DFT results

crystal, space group, theory, volume [A^3/atom], experiment
LiAlO2, P41212, revPBE+D3, 10.3, volume = 10.52 Å³/atom (diffraction)